rhombohedral LiNiO2, biaxially strained by +2.4% in the (0001) plane by PBEsol => ε⊥ (normal to the (0001) plane) -1.680 %
α-quartz GeO2 by rigid-ion Morse (force field) => elastic modulus C44 19.76 GPa, Hill-averaged Poisson ratio -0.129, vL (polycrystal) 3.322 km/s, shear sound speed (polycrystalline) 2.479 km/s, Debye characteristic temperature from elastic data 310.9 K; vs measured: C44 37 GPa (single crystal, Brillouin scattering), longitudinal speed of sound 4.1 km/s (α-quartz, polycrystal), transverse speed of sound 2.55 km/s (α-quartz, polycrystal); GeO2 (amorphous, vitreous): Poisson's ratio 0.19 (77 K); GeO2 (tetragonal, P42/mnm): Debye temperature 870 K
MgS (No. 186), biaxially strained by +2% in the (0001) plane by PBEsol => average volume per atom 23.1 Å³ per atom; vs measured: unstrained MgS (Fm-3m): volume 17.61 Å³/atom (diffraction)
Zn2CdHgSe4 (No. 111) by PBE => formation energy -0.54 eV per atom
CaFCl (No. 129), biaxially strained by -0.75% in the (001) plane by optB88-vdW => CBM effective mass 0.76 m_e
CuAu-ordered GaAlN2 (No. 115), +1.5% shear, axes [110] and [001] by PBEsol => static dielectric constant 9.3
Hf3GeO8 (No. 65), pressurized to 12 GPa by HSE06@PBE => theoretical band gap Eg 3.03 eV
In5AlAs6 (No. 115), pressurized to 6 GPa by GLLB-SC => orientationally averaged effective hole mass (harmonic average) 0.124 m_e
SiGe (No. 44) by PBE => formation energy 0.02 eV per atom
KCdSb (No. 186) by PET-OMat-S (machine-learned potential) => formation energy -0.33 eV per atom
InS (Fm-3m) by r²SCAN => elastic modulus C44 18.70 GPa
ScGaZnO4 (R3m) by r²SCAN => average volume per atom 11.3 Å³ per atom